Simulation summary

ZrIr6Al [P4/mmm] | r2SCAN meta-GGA | a 3.920 angstrom | length of lattice vector c 7.697 angstrom | mass density 17.85 g/cm3 | nearest-neighbor distance averaged over all atoms 2.711 angstrom | minimum first-shell coordination distance d_min of Ir 2.690 angstrom | distance from Ir to its farthest first-shell neighbor 2.804 angstrom
PtCoCu6 [P4/mmm], biaxial ε∥ = +0.8%, (001) plane | DFT (PBEsol) | a 3.664 angstrom | length of lattice vector c 7.034 angstrom | mass density 11.17 g/cm3 | nearest-neighbor distance averaged over all atoms 2.514 angstrom | minimum first-shell coordination distance d_min of Cu 2.488 angstrom | distance from Cu to its farthest first-shell neighbor 2.592 angstrom
Lu6In2O [Fm-3m] | r2SCAN meta-GGA | a 9.410 angstrom | mass density 10.32 g/cm3 | nearest-neighbor distance averaged over all atoms 2.565 angstrom | minimum first-shell coordination distance d_min of In 3.327 angstrom | distance from In to its farthest first-shell neighbor 3.327 angstrom
Sr2Mn4Si3Ge [Amm2], pressure: 8 GPa | DFT (PBEsol) | a 5.521 angstrom | b-axis lattice constant 5.518 angstrom | length of lattice vector c 10.44 angstrom | mass density 5.761 g/cm3 | nearest-neighbor distance averaged over all atoms 2.467 angstrom | minimum first-shell coordination distance d_min of Si 2.309 angstrom
Co2B [I4/mcm] | r2SCAN meta-GGA | a 4.921 angstrom | length of lattice vector c 4.260 angstrom | mass density 8.285 g/cm3 | nearest-neighbor distance averaged over all atoms 2.117 angstrom | d_min(Co–any atom) 2.117 angstrom; vs observed: a = 4.997, c = 4.213 Å (tetragonal I4/mcm, 0 K), density = 8100 kg/m³
Au3Mg4 [I4/mmm], biaxial ε∥ = +3.6%, (110) plane | r2SCAN meta-GGA | a 3.566 angstrom | length of lattice vector c 21.47 angstrom | mass density 8.383 g/cm3 | nearest-neighbor distance averaged over all atoms 2.752 angstrom | minimum first-shell coordination distance d_min of Au 2.673 angstrom | distance from Au to its farthest first-shell neighbor 3.566 angstrom
UCdO4 [Cmmm] | r2SCAN meta-GGA | a 6.871 angstrom | b-axis lattice constant 7.059 angstrom | length of lattice vector c 3.526 angstrom | mass density 8.047 g/cm3 | nearest-neighbor distance averaged over all atoms 2.073 angstrom | minimum first-shell coordination distance d_min of U 1.944 angstrom; vs observed: a = 6.849, b = 7.023, c = 3.514 Å (diffraction, on the paper's own axes)
TiPd2 [I4/mmm] | r2SCAN meta-GGA | a 3.248 angstrom | length of lattice vector c 8.690 angstrom | mass density 9.442 g/cm3 | nearest-neighbor distance averaged over all atoms 2.672 angstrom | minimum first-shell coordination distance d_min of Ti 2.672 angstrom | distance from Ti to its farthest first-shell neighbor 3.248 angstrom; vs observed: a = 3.24, c = 8.48 Å (MoSi2 type)
Ni5Ag3In4 [P3m1], [11-20] axis strained uniaxially by +1.5% | r2SCAN meta-GGA | a 4.369 angstrom | length of lattice vector c 11.08 angstrom | mass density 9.630 g/cm3 | nearest-neighbor distance averaged over all atoms 2.636 angstrom | minimum first-shell coordination distance d_min of Ag 2.620 angstrom | distance from Ag to its farthest first-shell neighbor 3.309 angstrom
CsCoCl3 [P63/mmc], biaxial ε∥ = +2.25%, (0001) plane | r2SCAN meta-GGA | a 7.412 angstrom | length of lattice vector c 5.922 angstrom | mass density 3.515 g/cm3 | nearest-neighbor distance averaged over all atoms 2.691 angstrom | minimum first-shell coordination distance d_min of Co 2.436 angstrom | distance from Co to its farthest first-shell neighbor 2.436 angstrom; vs observed: unstrained CsCoCl3 (P63/mmc): a = 7.202, c = 6.032 Å (diffraction)
ordered Hf0.5Zr0.5Mn2 [F-43m], tetrahedral spin order | DFT (PBEsol) | a 6.887 angstrom | mass density 9.954 g/cm3 | nearest-neighbor distance averaged over all atoms 2.573 angstrom
FePdPt2Ni4 [P-4m2], pressure: 3 GPa | DFT (PBEsol) | a 3.637 angstrom | length of lattice vector c 14.72 angstrom | mass density 13.43 g/cm3 | nearest-neighbor distance averaged over all atoms 2.545 angstrom | minimum first-shell coordination distance d_min of Ni 2.522 angstrom | distance from Ni to its farthest first-shell neighbor 2.664 angstrom